Computed values

rhombohedral BFO (space group R3c, #161) by PBE → atomic volume 12.8 A^3/atom [experiment: volume 12.47 Å³/atom (295 K, diffraction)]
ordered W₀.₅Mo₀.₅O₃ (space group Pm, #6), +2.4% [010] uniaxial strain by rVV10 → atomic volume 12.9 A^3/atom